DFT results

tetragonal WO$_3$ (#129); DFT (r2SCAN); volume: 14 Å3/atom [experiment: volume 13.83 Å³/atom (diffraction)]
VWMoMn (P42/mmc), +0.5% uniaxial strain along [001]; MACE-MPA-0 (machine-learned potential); volume: 14 Å3/atom
Ca$_2$PdAu$_3$Ga$_2$ (#156); DFT (r2SCAN); volume: 20 Å3/atom
Pt$_3$PdSe$_8$ (#166); rev-vdW-DF2; volume: 22 Å3/atom